Simulation summary

LiHf2N3 (Immm), (011) surface by r²SCAN → γ<sub>surf</sub> 1.40 J/m²
NdPt (Pnma) by r²SCAN → E<sub>f</sub> -1.25 eV/atom; vs experiment: formation enthalpy = -208.8 kJ/mol (direct synthesis calorimetry at 1477 K)
cubic Zn<sub>2</sub>Ti<sub>3</sub>O<sub>8</sub> (No. 212) by HSE06 → net spin moment 0.00 μB/atom
Hf2Hg2N (P-3m1) by r²SCAN → B<sub>0</sub> 135 GPa